At the PBEsol level, Tl2NbO3F in I4mm shows a computed band gap Eg of 1.68 eV.

At the PBEsol level, EuPtAl2 in Cmcm shows a cell volume per atom of 20.0 Å³ per atom.

According to HSE06, SrO (strontium monoxide) in Pm-3m, no. 221 (P = 10 GPa) has an a-axis length of 3.023 Å, a D_calc of 6.227 g/cc, an average nearest-neighbour interatomic distance of 2.618 Å, a distance from strontium to the closest atom in its first coordination shell of 2.618 Å, a maximum distance from Sr to its first-shell neighbors of 2.618 Å and a volumetric change of -7.947 %. As measured, SrO (Fm-3m) at ambient pressure has a density of 5.04 g/cm³.

According to LDA, Nb3ZnIn2 in P4/mmm, no. 123 has a density of states within about 0.2 eV of the Fermi energy of 0.458 states/eV per atom.

According to r²SCAN, ScLiO2 in P63/mmc, no. 194 has an effective mass of electrons of 0.59 m₀.

According to MACE-MPA-0 (machine-learned potential), cubic antiperovskite Ba3SnO has a cell volume per atom of 33.2 Å³ per atom. Experimentally, it has a volume of 32.34 Å³/atom (diffraction).

At the PET-OMat-S (machine-learned potential) level, TlErS2 in P63/mmc (remark: without LO-TO splitting) shows a highest-frequency Γ mode without LO–TO splitting of 279 cm^-1.

According to rVV10, Sn6H16O4P2 in P-1 (remark: doubtful: it relaxed to a cell whose proportions differ from the given one's by over 8%) has a mh* (harmonic average over directions) of 1.420 m₀.

At the PBE0@PBE level, CuAu-ordered InGaP2 in P-4m2, no. 115 shows a computed direct gap Eg,dir of 2.431 eV. Measurements on Ga0.5In0.5P (alloy, F-43m) find a band gap of 1.92 eV (298 K, totally disordered alloy, near 1:1 Ga:In).

At the OFR2 level, In2B2As3Sb in Fmm2, no. 42 shows a cell volume per atom of 21.5 Å³ per atom.

According to r²SCAN, Co2BiSbO6 in R-3, no. 148 (spin-restricted) has an a-axis length of 5.147 Å, a c-axis lattice parameter of 17.36 Å, a D_calc of 6.811 g/cc and an average nearest-neighbour interatomic distance of 2.030 Å.

At the HSE06 level, Pt6CdAl in P4/mmm, no. 123 (with the lattice vectors of Pt6InAl) shows a computed band gap Eg of 0.00 eV.

According to r²SCAN, AgCu in P21/m (+0.75% uniaxial strain along [001]) has a density of states within about 0.2 eV of the Fermi energy of 0.296 states/eV per atom, a strain energy per atom of 0.224 meV atom⁻¹ and a uniaxial stress (tension positive) of 0.748 GPa.

According to LDA, TiZrSnS6 in R-3, no. 148 (ordered, space group R-3, 0% unlike pairs) (remark: doubtful: it includes the strain energy of another functional's geometry) has an energy difference ΔE with respect to the R3 ordered configuration of -8.285 meV atom⁻¹.

At the LDA level, VTaNbN3 in P3m1 shows a density of states within about 0.2 eV of the Fermi energy of 0.607 states/eV per atom.

According to HSE03, Y2W in I4/mmm, no. 139 (P = 4 GPa) has a lowest Γ-point phonon frequency excluding acoustic modes (imaginary reported as negative) of 108.8 cm^-1.

According to r²SCAN, TiNi2Si6 in P-3m1 (-3% biaxial strain in the (0001) plane, other dimensions held) has a computed band gap Eg of 0.00 eV.

According to rigid-ion Morse (force field), LiMgFeO3 in Imm2, no. 44 has a cell volume per atom of 8.8 Å³ per atom.

At the r²SCAN+rVV10 level, Mn2CrSnS6 in R3, no. 146 shows a largest on-site spin moment of 4.193 Bohr magnetons.

According to rVV10, C22H14 (pentacene) in P-1, no. 2 (remark: doubtful: the cell isn't fully relaxed) has a cell volume per atom of 9.1 Å³ per atom. Measurements on C22H14 (P-1) find a volume of 9.61 Å³/atom (103 K, diffraction).

According to PET-OMAD-S+D3(BJ) (machine-learned potential), C4HN5 in P21/c, no. 14 (P = 4 GPa) has a cell volume per atom of 10.0 Å³ per atom. When C4HN5 (P21/c) at ambient pressure is measured, the volume is 12.52 Å³/atom (110 K, diffraction).

At the PBEsol level, TiSiGe in Amm2, no. 38 (ε_biax = +0.75% in the (010) plane) shows a cell volume per atom of 14.9 Å³ per atom.

At the PET-MAD-S 1.6 (machine-learned potential) level, Ta3Ru3Ga2 in R3m, no. 160 shows a formation energy of -0.34 eV per atom.

According to LDA, cubic sodium metatantalate in Pm-3m, no. 221 has a cell volume per atom of 12.1 Å³ per atom. Measurements on it find a volume of 12.15 Å³/atom (diffraction).